Calculated properties

Formula, Space group, Case, Functional, Cell volume per atom [Å^3/atom], measured
MgTe, "P6_3mc, no. 186", uniaxial strain ε = +3% along [11-20], DFT (PBEsol), 34, -
HfN, "P6_3/mmc, no. 194", -, LAK, 12, HfN (Fm-3m): volume = 11.53 Å³/atom (diffraction)
YScInN3, Pmmm, -, DFT (PBE), 13, -
HfNbO4, "P-4m2, no. 115", -, DFT (PBE), 11, -